1. tetragonal Ca₂CuAu₃Ge₄ [P4̄m2]: r2SCAN volume 19.8 Å³ per atom
2. rhombohedral Ag₆ThF₁₂ [R3̄]: r2SCAN volume 16.1 Å³ per atom
3. monoclinic K₂C₆O₄Br₂·2H₂O [P2₁/c]: r2SCAN+rVV10 volume 12.9 Å³ per atom [experiment: volume 13.57 Å³/atom (293 K, diffraction)]
4. triclinic K₃MgTi₇O₁₆ [P1]: r2SCAN+U volume 13.4 Å³ per atom
5. tetragonal La₂RhPd₃Sb₄ [P4̄m2]: r2SCAN volume 22.7 Å³ per atom
6. orthorhombic La₂AgAlSe₅ [Cmc2₁]: r2SCAN+rVV10 volume 24.6 Å³ per atom
7. HfTa2Se6 [C2/m]: r2SCAN+rVV10 volume 23.0 Å³ per atom
8. tetragonal CoPd₉Cu₂ [P4/mmm]: r2SCAN volume 14.2 Å³ per atom